Simulation summary

* Cr3GaN (P-4m2): r2SCAN max. atomic moment 2.43 Bohr magnetons, magnetization 0.00 T, magnitude of the spin polarization at the Fermi level 0.0 %, energy of the lowest non-ferromagnetic order relative to the ferromagnetic state -235 meV per magnetic atom
* HgPt (No. 123): PBEsol with the coupling to phonons Sommerfeld coefficient 1.49 mJ/(mol K²)
* Cs2PbO3 (Cmcm): HSE06 high-frequency dielectric constant 3.49, frequency of the lowest-lying optic mode at the zone centre -20 1/cm, maximum zone-center phonon frequency with LO-TO splitting 616 1/cm
* SnHgTl₂Se₄ (No. 121): HSE06 calculated direct band gap 1.13 eV; vs experimental value: band gap 1.26 eV